Calculated properties

Calculations on a (110)-oriented ordered Ge0.5Si0.5O2 surface in C222_1, orthorhombic (5.0 Å thick) with DFT-PBEsol yield a VBM depth below vacuum of 8.46 eV.
With PW91, we obtain for the (100) surface of Mg4CdS5 in I-4m2 (8.1 Å film) a VBM depth below vacuum of 6.06 eV.
With DFT-PBE, we obtain for the (100) surface of Hg3S2Se in I-4m2 (8.4 Å film) a VBM depth below vacuum of 5.39 eV.
With DFT-PBE, we obtain for a free-standing 2D crystal of molybdenum disulfide a VBM depth below vacuum of 5.94 eV.
Calculations on the (11-20) surface of CaCuP in P63/mmc (4.0 Å film) with DFT (r2SCAN) yield a VBM depth below vacuum of 3.89 eV.
With DFT-PBEsol, we obtain for a (110)-oriented ordered HgSe0.5Te0.5 surface in Pmc2_1, orthorhombic (7.7 Å thick) a VBM depth below vacuum of 5.07 eV.
Calculations on a (11-20)-oriented InGaNAs surface in R3m, rhombohedral (7.4 Å thick) with DFT-PBE yield a VBM depth below vacuum of 4.59 eV.
With DFT-PBEsol, we obtain for the (100) surface of GeSi3 in C2/m (19.0 Å film, hydrogen-capped) a VBM depth below vacuum of 4.58 eV.
With DFT (r2SCAN), we obtain for a free-standing 2D crystal of ScSbSTe2 (remark: doubtful) a VBM depth below vacuum of 4.58 eV.
Calculations on a slab cut parallel to the (100) plane of Ga2Al2P3Cl3 (≈10-Å-thick layer, indices in the ordered crystal's lattice basis) with LAK yield a VBM depth below vacuum of 5.79 eV.
With PBEsol+D3(BJ), we obtain for the (10-10) surface of Zn2SSe in P63mc (10.3 Å film) a VBM depth below vacuum of 5.61 eV.
Calculations on a free-standing 2D crystal of ScBiSb2Te6 with DFT (LDA) (remark: doubtful) yield a VBM depth below vacuum of 5.06 eV.
Calculations on a (11-20)-oriented InGaAlAs3 surface in P3m1, trigonal (10.4 Å thick) with hybrid DFT (HSE06) yield a VBM depth below vacuum of 5.46 eV.
With DFT-PBE, we obtain for the (11-20) surface of In2PSb in P3m1 (6.6 Å film) a VBM depth below vacuum of 5.00 eV.
With SCAN, we obtain for a free-standing 2D crystal of Bi3SbTe6 a VBM depth below vacuum of 5.35 eV.
Calculations on a free-standing 2D crystal of WSSe in P-3m1, trigonal (4 monolayers) with PBE+D3(BJ) yield a VBM depth below vacuum of 5.18 eV.
Calculations on a sheet of rhombohedral Sb2Se3 in R-3m (3 layers) with r2SCAN+D4 yield a VBM depth below vacuum of 5.29 eV. In the lab, Sb2Se3 (orthorhombic, Pbnm setting, Pnma) shows an ionisation energy of 5.13 eV ((100) face, XPS valence band edge and secondary electron cut-off).
Calculations on a (10-10)-oriented Al6SbAs5 surface in P31m, trigonal (18.3 Å thick) with DFT-PBE yield a VBM depth below vacuum of 5.00 eV.
Calculations on a (010)-oriented PbSn2O3 surface in P2_1/m, monoclinic (7.9 Å thick) with PBE+D3(BJ) yield a VBM depth below vacuum of 4.40 eV.
Calculations on a (100)-oriented monoclinic gallium oxide surface (12.1 Å thick) with DFT-PBEsol yield a VBM depth below vacuum of 7.07 eV.
Calculations on a (110)-oriented rock-salt magnesium oxide surface (11.9 Å thick) with DFT-PBEsol yield a VBM depth below vacuum of 4.69 eV. When MgO (Fm-3m) is measured, the ionisation energy is 9.1 eV (UPS).
With WC, we obtain for a (11-20)-oriented ordered GaP0.2As0.8 surface in R3m, rhombohedral (6.0 Å thick) a VBM depth below vacuum of 5.01 eV.
With rSCAN, we obtain for a free-standing 2D crystal of PtTeS a VBM depth below vacuum of 5.15 eV.
With DFT-PBE, we obtain for a (001)-oriented NaCl-type gallium nitride surface (8.4 Å thick) a VBM depth below vacuum of 4.67 eV. Measurements on GaN (P63mc) find an ionisation energy of 7.5 eV (p-type; sum of electron affinity and band gap).
With DFT-PBEsol, we obtain for a (010)-oriented silver selenide surface in Cmcm, orthorhombic (3.9 Å thick) a VBM depth below vacuum of 5.17 eV.
Calculations on a (11-20)-oriented MgPbSSe surface in R3m, rhombohedral (8.1 Å thick) with HSE06@PBE yield a VBM depth below vacuum of 5.70 eV.
Calculations on a (100)-oriented Ba2CaB2O6 surface in C2/m, monoclinic (12.6 Å thick) with PBE+D3(BJ) yield a VBM depth below vacuum of 3.62 eV.
Calculations on a (100)-oriented ordered PbS0.8Se0.2 surface in Immm, orthorhombic (8.6 Å thick) with DFT-PBE yield a VBM depth below vacuum of 4.67 eV.
With DFT-PBEsol, we obtain for a neutral sulfur monovacancy (site 1 of 4) in a sheet of Mo3S4Te2 (27-atom host supercell) (remark: doubtful) a VBM depth below vacuum of 4.86 eV.
With HSE06@PBE, we obtain for a free-standing 2D crystal of MgPb3O4 in I4mm, tetragonal (layer count 1) (remark: doubtful) a VBM depth below vacuum of 5.25 eV.
Calculations on a (100)-oriented KCu3S2 surface in C2/m, monoclinic (19.8 Å thick) with DFT-PBEsol yield a VBM depth below vacuum of 3.46 eV.
Calculations on a (11-20)-oriented ordered Cd0.5Hg0.5Te surface in R3m, rhombohedral (9.4 Å thick) with revTPSS yield a VBM depth below vacuum of 5.15 eV.